First-principles data

| compound | space group | case | functional | result | lab value |
|---|---|---|---|---|---|
| Na2[B(OH)4]Cl | P4/nmm | - | the Bethe-Salpeter equation for an X-ray absorption spectrum (on r2SCAN's bands) | cross-section at the first peak of the O K edge by the Bethe-Salpeter equation 1.51 Mb | - |
| BaLuCuS3 | Cmcm | - | r2SCAN meta-GGA | energy of formation -1.96 eV per atom | - |
| Na2MgSiO4 | Pc | - | HSE06 hybrid DFT | calculated least direct gap 5.69 eV; density 2.66 g/cm³; energy above competing phases -17 meV/atom | - |
| inverse spinel cadmium stannate | Imma | - | HSE06 hybrid DFT | lattice thermal conductivity along a at 300 K by the Boltzmann equation in HSE06 8.07 W/(m K); lattice thermal conductivity along b at 300 K by the Boltzmann equation in HSE06 10.68 W/(m K); lattice thermal conductivity along c at 300 K by the Boltzmann equation in HSE06 8.85 W/(m K); free path beyond which half of the heat is carried at 300 K by the Boltzmann equation in HSE06 90.9 nm; mean lattice thermal conductivity with one isotope of each element at 300 K by the Boltzmann equation in HSE06 9.34 W/(m K); share of the heat-carrying phonons' scattering that is by four-phonon collisions at 300 K by the Boltzmann equation in HSE06 6.0 % | - |
| monoclinic NaCu4O(PO4)2Cl | P21/c | - | r2SCAN+U | density 4.10 g/cm³; energy above competing phases -5 meV/atom | - |
| Ba3CdNb2O9 | P-3c1 | temperature: 300 | Boltzmann equation in the hybrid HSE06 | mean lattice thermal conductivity in HSE06 at 300 K 1.77 W/(m K); lattice thermal conductivity in its worst direction at 300 K by the Boltzmann equation in HSE06 1.43 W/(m K); ratio of the best direction's lattice thermal conductivity to the worst's at 300 K by the Boltzmann equation in HSE06 1.36; mean width of the phonons, as a share of their frequency, in HSE06 at 300 K 5.1 %; share of the lattice thermal conductivity that is tunnelling between modes at 300 K by the Boltzmann equation in HSE06 40.32 % | - |
| CaTi2O4 | Cmcm | - | r2SCAN+rVV10 | volume 10.6 Å³ per atom | volume = 10.87 Å³/atom (diffraction) |
| tetragonal Ta4MoMn | P4/mmm | (110) surface plane, no spin | r2SCAN meta-GGA | work function 4.63 eV | - |
| rhombohedral SnP2Se6 | R3 | - | HSE06 with spin-orbit coupling | share of the conduction edge's spins on one axis in HSE06 43 %; spin splitting at the conduction edge in HSE06 0.000 meV; band gap with spin-orbit coupling in HSE06 1.17 eV; spin splitting at the valence edge in HSE06 31 meV; linear coefficient of the conduction edge's spin splitting in HSE06 0.24 eV Å; overall share of the conduction edge's spins on one axis in HSE06 43 % | - |
| monoclinic Sc2NiGe | P21/m | - | r2SCAN, from the Fermi surface | mean plasma frequency 1.85 eV | - |
| hexagonal Mg2Ge3O8 | P63mc | (11-20) surface plane | r2SCAN+U | ionization potential 7.45 eV | - |
| tetragonal SrZnPF | P4/nmm | - | HSE06 hybrid DFT | calculated least direct gap 1.71 eV | - |